With r²SCAN, we obtain for InGe₂TaO₈ (C2/c) a mean atomic volume of 10.6 Å³ per atom.

Calculations on Cs3W2Co4As6 (I4/mmm) with r²SCAN yield a mean atomic volume of 22.7 Å³ per atom.

Calculations on CaAuAs (P63/mmc) with r²SCAN+rVV10 yield a mean atomic volume of 22.0 Å³ per atom.

Calculations on CsPbBr₃ (R3̄) with r²SCAN+rVV10 yield a mean atomic volume of 42.1 Å³ per atom. Experiment gives CsPbBr3 (Pnma) a volume of 39.83 Å³/atom (diffraction).

Calculations on TiP₄ (C2/c) with r²SCAN yield a mean atomic volume of 17.3 Å³ per atom.

Calculations on Ir2P (Fm-3m) with GGA-PBE yield a mean atomic volume of 14.5 Å³ per atom. Experimentally, it has a volume of 14.19 Å³/atom (diffraction).

With r²SCAN, we obtain for KSr₅TaO₈ (Immm) a mean atomic volume of 17.4 Å³ per atom.

Calculations on RbCaI3 (Pnma) with r²SCAN+rVV10 yield a mean atomic volume of 40.8 Å³ per atom.

Calculations on LaPdTl (P6̄2m) with r²SCAN yield a mean atomic volume of 24.6 Å³ per atom. In experiments on LaPdTl (P-62m), the volume is 24.02 Å³/atom (diffraction).

Calculations on Na₂O₂ (P6₃/mmc) with r²SCAN yield a mean atomic volume of 12.2 Å³ per atom. In experiments on Na2O2 (P-62m), the volume is 12.48 Å³/atom (diffraction).

Calculations on KNa₃Ba₂O₄ (Cmme) with r²SCAN yield a mean atomic volume of 18.1 Å³ per atom.

With r²SCAN+rVV10, we obtain for Pb₂GeSiO₆ (P3̄1c) a mean atomic volume of 14.6 Å³ per atom.

With r²SCAN, we obtain for HfTeS (Pnma) a mean atomic volume of 28.6 Å³ per atom.

Calculations on W₂MoC₃ (P6₃/mmc) with r²SCAN yield a mean atomic volume of 10.4 Å³ per atom.

With r²SCAN, we obtain for KCaH₃ (Pnma) a mean atomic volume of 17.5 Å³ per atom.

Calculations on GaHfTe (P4/nmm) with r²SCAN+rVV10 yield a mean atomic volume of 21.1 Å³ per atom.

Calculations on ThPtInGe2 (I4mm) with r²SCAN+rVV10 yield a mean atomic volume of 21.2 Å³ per atom.

Calculations on Ba₂YNbO₅(O₂) (Cm) with r²SCAN yield a mean atomic volume of 14.6 Å³ per atom.

Calculations on Th₂N₂S (P3̄m1) with r²SCAN+rVV10 yield a mean atomic volume of 19.2 Å³ per atom.

With r²SCAN, we obtain for Ti₃Ir₉Pt₆H₂ (C222) (spin-restricted) a mean atomic volume of 13.6 Å³ per atom.

With GGA-PBE, we obtain for rock-salt YTe (Fm-3m) a mean atomic volume of 29.3 Å³ per atom. Experiment gives it a volume of 28.30 Å³/atom (diffraction).

With r²SCAN+rVV10, we obtain for CsPt2Sb2 (I4/mmm) a mean atomic volume of 29.1 Å³ per atom.

Calculations on LuZrSb (I4/mmm) with r²SCAN+rVV10 yield a mean atomic volume of 24.1 Å³ per atom.

With r²SCAN, we obtain for Zn₂ZrTiN₄ (Pm) a mean atomic volume of 11.5 Å³ per atom.